Simulation summary

Calculations on monoclinic ordered WS<sub>1.75</sub>Se<sub>0.25</sub> (Pm, no. 6) ((001)-plane biaxial strain: -1.6%) with MACE-MPA-0+D3(BJ) (machine-learned potential) yield a strain-induced change in total energy of 9.088 meV/atom and an average in-plane normal stress (+ tensile, − compressive) of -5.235 GPa. Calculations on rocksalt silver(I) fluoride (Fm-3m, no. 225) with optB86b-vdW yield a calculated bandgap of 0.00 eV. Measurements on it find a band gap of 2.8 eV (rocksalt, indirect). With optB88-vdW, we obtain for CdI2-type MgI2 (P-3m1) (+1.6% biaxial strain in the (0001) plane) a strain-induced change in total energy of 3.220 meV/atom and an average in-plane normal stress (+ tensile, − compressive) of 0.870 GPa. With HSE06@PBE, we obtain for monoclinic ZrBr<sub>4</sub> (zirconium tetrabromide) (P2/c, no. 13) ((001)-plane biaxial strain: +3%) a calculated minimum direct band gap of 4.294 eV. Calculations on a sheet of GaTe with DFT (PBEsol) yield a lowest Γ-point phonon frequency excluding acoustic modes (imaginary reported as negative) of 43.55 1/cm. Calculations on Na2ZnSiO4 (Pc) (-2.4% biaxial strain in the (001) plane) with DFT (PBE) yield a mean atomic volume of 12.8 Å^3/atom. As measured, unstrained Na2ZnSiO4 (Pc) has a volume of 12.51 Å³/atom (diffraction). Calculations on orthorhombic ordered NbAs<sub>0.5</sub>P<sub>0.5</sub> (Imm2, no. 44) (uniaxially strained by +0.75% along [001]) with DFT (PBE) yield a strain-induced change in total energy of 0.582 meV/atom and a uniaxial tensile stress (negative in compression) of 1.282 GPa. With HSE06@PBE, we obtain for a sheet of Sb2S3 (+2.4% biaxial strain in its plane) a calculated bandgap of 1.78 eV. With DFT (PBE), we obtain for AgCuHgI4 (P222) (-2% biaxial strain in the (001) plane) a longest Ag bond length in the first coordination shell of 2.856 Å and a strain perpendicular to the (001) plane of 2.421 %. Calculations on trigonal rubidium silver iodide (Rb<sub>2</sub>AgI<sub>3</sub>) (P-3m1, no. 164) (lattice fixed to that of K<sub>2</sub>AgI<sub>3</sub>) with DFT (PBEsol) yield a calculated minimum direct band gap of 2.508 eV. With DFT (PBE), we obtain for rhombohedral intermetallic PtNi<sub>5</sub>Al<sub>2</sub> (R-3m, no. 166) (at 6 GPa) a lattice parameter a of 4.040 Å, a cell length c of 19.96 Å, a mass per unit volume of 9.579 g/cm³, a ⟨d<sub>NN</sub>⟩ of 2.414 Å, a shortest Ni–neighbor distance in the first coordination shell of 2.355 Å and a longest Ni bond length in the first coordination shell of 3.036 Å. With AM05, we obtain for orthorhombic In<sub>3</sub>PAsSb (Imm2, no. 44) ((001)-plane biaxial strain: +1.5%) a strain-induced change in total energy of 2.805 meV/atom and an average in-plane normal stress (+ tensile, − compressive) of 1.001 GPa. With DFT (PBE), we obtain for Cs4PbBr6 (R-3c) (on the lattice of Cs4PbI6) a ⟨d<sub>NN</sub>⟩ of 3.374 Å and a mean distance between the Br site and its first-shell neighbors of 3.096 Å. Calculations on tetragonal Ga<sub>2</sub>AlPAs<sub>2</sub> (I-4m2, no. 119) ((100)-plane biaxial strain: -3.6%) with GFN1-xTB (tight binding) yield a mean atomic volume of 21.7 Å^3/atom. Calculations on orthorhombic titanium platinum silicide (TiPtSi<sub>2</sub>) (Pmn2<sub>1</sub>, no. 31) ((001)-plane biaxial strain: -1.5%) with DFT (PBE) yield a lattice parameter a of 3.982 Å, a cell length b of 5.572 Å, a cell length c of 5.190 Å, a mass per unit volume of 8.626 g/cm³, a ⟨d<sub>NN</sub>⟩ of 2.539 Å and a shortest Ti–neighbor distance in the first coordination shell of 2.615 Å. With DFT (PBEsol), we obtain for tetragonal strontium hafnium zirconium oxide (Sr<sub>3</sub>HfZr<sub>2</sub>O<sub>9</sub>) (P4/mmm, no. 123) (+2% [001] uniaxial strain, lateral dimensions fixed) a m<sub>h</sub>* (harmonic average over directions) of 1.290 m_0, a strain-induced change in total energy of 5.415 meV/atom and a uniaxial tensile stress (negative in compression) of 6.334 GPa.